First-principles data

formula & symmetry & system & theory & remark & result & measured \\
\hline
ordered Sn$_{0.5}$Ge$_{0.5}$(11$\bar{2}$0) surface & R$\bar{3}$m & 4.4 Å film, hydrogen-capped & DFT-PBEsol & - & electron affinity χ 3.43 eV & - \\
alpha-quartz GeO$_{2}$(0001) surface & - & 5.7 Å film & DFT-PBEsol & - & mean NN distance 1.721 Å; film thickness t from the outermost nuclear positions 4.818 Å; shortest interatomic distance 1.656 Å & - \\
MoO3-II & P21/m & sheet, 1 layer & HSE06@PBE & - & IP 9.57 eV & MoO3 (Pnma): ionisation energy 9.5 eV \\
ordered Pb$_{2}$Si$_{0.5}$Ge$_{0.5}$(101) surface & P4/mmm & 4.1 Å film & DFT-PBE & doubtful & workfunction 3.81 eV & - \\
FeCoNi intermetallic & P2/m & (001) facet, 18.4 Å film & DFT-PBE & - & electronic density of states near the Fermi level (within about 0.2 eV) 0.870 states/eV per atom; spin polarization P close to the Fermi level -63.38 %; maximum site-projected spin moment 2.788 μB & - \\
Hf1 S1 Se3 Zr1 & P3m1 & neutral Hf interstitial, under +0.75% of biaxial strain in the (0001) plane, 24-atom cell & PBE+D3(BJ) & - & greatest distance moved by any host atom 2.677 Å & - \\
Sb2Te3 & R-3m & sheet, 3 layers & revPBE+D3(BJ) & - & electron affinity χ 4.15 eV & - \\
antifluorite Mg$_{2}$Ge & - & neutral missing Ge atom, 24-atom cell & PBE+D3(BJ) & doubtful: the moment doesn't fit the electron count, so bands are partly filled on this k-mesh & theoretical energy separation between the highest filled and lowest empty states 0.000 eV & - \\
KHg$_{2}$ intermetallic & Imma & La substituting for K, 1 in 8 & DFT-PBEsol & - & substitution energy E$_{sub}$ -0.24 eV & - \\
Al2Cu & P-3m1 & (10-10) surface, 5.0 Å film & DFT-PBE & - & electronic density of states near the Fermi level (within about 0.2 eV) 0.473 states/eV per atom & - \\
spinel CoRh$_{2}$O$_{4}$ & - & - & DFT-PBE & - & theoretical bandgap 0.36 eV & - \\
chalcopyrite MgSnAs$_{2}$(110) surface & I$\bar{4}$2d & 8.7 Å film & DFT-PBE & - & mean NN distance 2.606 Å; film thickness t from the outermost nuclear positions 7.251 Å; shortest interatomic distance 2.533 Å & - \\
C1 N4 Si2(100) surface & Aea2 & 8.3 Å film & DFT-PBEsol & - & mean NN distance 1.478 Å; film thickness t from the outermost nuclear positions 6.790 Å; shortest interatomic distance 1.199 Å & - \\
As2 In3 P1(11$\bar{2}$0) surface & P3m1 & 8.5 Å film & optB88-vdW & - & IP 5.19 eV & - \\
ordered W$_{0.2}$Mo$_{0.8}$C(010) surface & Amm2 & 7.2 Å film & DFT-PBEsol & - & electronic density of states near the Fermi level (within about 0.2 eV) 0.453 states/eV per atom & - \\
C1 Si2(10$\bar{1}$0) surface & P$\bar{3}$m1 & 5.5 Å film & rev-vdW-DF2 & - & electronic density of states near the Fermi level (within about 0.2 eV) 0.337 states/eV per atom & - \\
ordered Hf$_{0.75}$Zr$_{0.25}$Se$_{2}$ & P$\bar{3}$m1 & neutral missing Hf atom (site 2 of 2), 36-atom cell & DFT (LDA) & - & theoretical energy separation between the highest filled and lowest empty states 0.000 eV & - \\
ordered SnS$_{1.75}$Se$_{0.25}$ & Cm & ultrathin sheet, 2 layers & PBE+D3(BJ) & - & energy of cleavage 0.34 J/m^2 & - \\
ordered In$_{0.5}$Ga$_{1.5}$S$_{3}$ & R3 & Ge substituting for In, 1 in 4 & DFT-r2SCAN & doubtful: the k-points may have missed a band edge, or a crossing of bands & theoretical largest spacing between adjacent energy levels near the Fermi level 0.639 eV & - \\
Sn3GeSi2N8 & Pm & - & revPBE & - & theoretical bandgap 1.29 eV & - \\
indium aluminum nitride InAl$_{2}$N$_{3}$ & P3m1 & Se substituting for N (site 4 of 6), 1 in 18 & DFT (LDA) & doubtful & net spin magnetisation per cell 0.000 μB; maximum site-projected spin moment 0.000 μB & - \\
α-GeTe(11$\bar{2}$0) surface & - & 12.5 Å film & DFT-PBE & - & theoretical direct band gap 0.637 eV & - \\
Bi1 Sb1 Te3 & P2/m & - & PET-OMat-S+D3(BJ) (machine-learned potential) & - & bulk modulus B 36 GPa & - \\
zincblende Si$_{0.5}$Ge$_{0.5}$(110) surface & - & 17.7 Å film, hydrogen-capped & DFT-PBE & - & IP 4.44 eV & - \\
KNaTe & Pnma & - & DFT-r2SCAN & - & unit-cell edge length a 8.566 Å; length of lattice vector b 5.148 Å; unit cell dimension c 9.223 Å; density ρ 3.098 g/cc; mean NN distance 3.264 Å; shortest interatomic distance 3.125 Å & a = 8.521, b = 5.134, c = 9.265 Å (diffraction, on the paper's own axes) \\
titanium zirconium tin oxide Ti$_{2}$ZrSnO$_{8}$ & I$\bar{4}$ & - & DFT-PBEsol & doubtful: the cell and its end members may not have kept one structure & E$_{mix}$ (ref. TiZrO$_{4}$ and TiSnO$_{4}$, both I41/a) 1.534 meV per atom & - \\
CaZrO3 & P3m1 & neutral Zr vacancy, under +2% of biaxial strain in the (0001) plane (on the ordered crystal's own axes), 30-atom cell & DFT (LDA) & - & net spin magnetisation per cell 2 μB; maximum site-projected spin moment 0.467 μB & - \\
rocksalt CsF(110) surface & Fm$\bar{3}$m & 4.3 Å film & DFT-HSE06 & - & IP 6.65 eV & - \\
alpha-Si$_{3}$N$_{4}$ & - & Ga substituting for Si (site 2 of 2), 1 in 12 & DFT-PBEsol & doubtful & net spin magnetisation per cell 0.499 μB; maximum site-projected spin moment 0.117 μB & - \\
gallium aluminum oxide GaAlO$_{3}$ & R$\bar{3}$ & (0001) facet, 13.4 Å film & HSE06@PBE & - & IP 7.87 eV & - \\
molybdenum sulfide MoS$_{2}$ & - & P substituting for S in a sheet, 1 in 24 & PET-OMat-S (machine-learned potential) & - & substitution energy E$_{sub}$ 1.27 eV & - \\
InGaAl₂N₄ (010) & Cm, No. 8 & d_slab = 6.5 Å & PBE0@PBE & - & IP 6.81 eV & - \\